Calculated properties

Ge2TeSe4S2 (C2, #5), -3% [010] uniaxial strain by r²SCAN+rVV10 -> volume 24 Å^3/atom
IrRh2Zn (I4/mmm, #139) by SevenNet-0 (machine-learned potential) (remark: doubtful: it relaxed to a cell whose proportions differ from the given one's by over 8%) -> volume 14 Å^3/atom
NaKS (F-43m, #216) by PET-OMAD-S (machine-learned potential) -> volume 28 Å^3/atom
indium monosulfide (Pnnm, #58), +1.6% equibiaxial strain in (001) by DFT-r2SCAN -> volume 26 Å^3/atom; vs observed: unstrained InS (Pnnm): volume = 23.29 Å³/atom (diffraction)
Pt3Au6ZnHg2 (Cmm2, #35), +1% equibiaxial strain in (100) by PET-OMat-S (machine-learned potential) -> volume 18 Å^3/atom
GaSb4P2As3 (I-4m2) by DFT (LDA) -> volume 27 Å^3/atom
HfRu2Si2 (I4/mmm, #139) by DFT-PBEsol -> volume 15 Å^3/atom
YB (R-3m, #166) by DFT-r2SCAN -> volume 17 Å^3/atom
K3Zn2F7 (I4/mmm) by optB88-vdW -> volume 15 Å^3/atom; vs observed: volume = 14.54 Å³/atom (diffraction)
InAu2Sb (Pm, #6), +1.5% [010] uniaxial strain by MACE-MPA-0 (machine-learned potential) -> volume 23 Å^3/atom
zinc telluride (I4/m, #87) by DFT-r2SCAN -> volume 34 Å^3/atom; vs observed: ZnTe (F-43m): volume = 28.22 Å³/atom (diffraction)
W4ZnGeC2 (P-6m2, #187) by DFT (LDA) -> volume 13 Å^3/atom
rock-salt CdS (Fm-3m), +2% biaxial strain in the (001) plane by DFT-r2SCAN -> volume 21 Å^3/atom; vs observed: unstrained CdS (F-43m): volume = 24.81 Å³/atom (diffraction)
ordered Hf1.5Zr0.5CN (P-6m2, #187) by SevenNet-l3i5 (machine-learned potential) -> volume 12 Å^3/atom
Zr2Ge (P4/nmm, #129) by rev-vdW-DF2 -> volume 20 Å^3/atom
CuGePO (R3m) by DFT-r2SCAN -> volume 16 Å^3/atom